Simulation summary

Crystal & Space group & Case & Functional & Computed bandgap [eV] & measured \\
\hline
BP & - & two-dimensional (2D) nanosheet & HSE06@PBE & 1.4 & - \\
Cs2Pb2Cl3Br3 & P-4m2 & +2% biaxial strain parallel to (001) & PBE & 2.0 & unstrained CsPbBr1.5Cl1.5 (alloy, Pnma): band gap = 2.6 eV (diffuse reflectance) \\
LuAg2GaO4 & P-1 & C2/m order & LDA & 0.9 & - \\
Mg2SiGeO6 & R3 & +1% biaxial strain in the (0001) plane & PBE0@PBE & 7.4 & - \\
MnCo7 & P4/mmm & +1.2% biaxial strain parallel to (001) & PBE & 0.0 & - \\
H2CdO2 & Cm & - & r2SCAN+rVV10 & 2.1 & H2CdO2 (P-3m1): band gap = 4.45 eV (nanostructure, 40 nm, optical absorption) \\
CuSbS2 & R3m & - & HSE06 & 0.0 & CuSbS2 (phase not stated): band gap = 1.55 eV (300 K, indirect, optical absorption) \\
MnP-type NiSi & Pnma & +1.2% uniaxial strain along [001] & PW91 & 0.0 & unstrained NiSi (Pnma): band gap = 0 eV (a metal, no gap) \\
Ba2CaAs2 & Cmc21 & +3.6% biaxial strain in the (001) plane, other dimensions held & GLLB-SC & 2.5 & - \\
P2SiWO8 & Pm & - & PBE & 1.0 & - \\
rutile TiO2 & P42/mnm & +4.5% shear strain between [001] and [100] & rev-vdW-DF2 & 1.8 & unstrained TiO2 (rutile, P42/mnm): band gap = 3.0 eV (bulk) \\
ordered W0.5Mo0.5Te2 & - & two-dimensional (2D) nanosheet & HSE06 & 1.7 & - \\
CdZn3S2Se2 & R3m & +1.2% biaxial strain parallel to (11-20) & HSE06 & 2.2 & - \\
ordered SnSe1.5Te0.5 & - & two-dimensional (2D) nanosheet, using the Pt2Se3Te cell parameters & vdW-DF2 & 0.0 & - \\
Nb2O5 & Pmm2 & - & PBE & 1.4 & Nb2O5 (phase not stated): band gap = 3.4 eV (n-type) \\
SrHF & F-43m & +0.75% biaxial strain parallel to (001) & GW (G0W0 from PBE) & 7.4 & - \\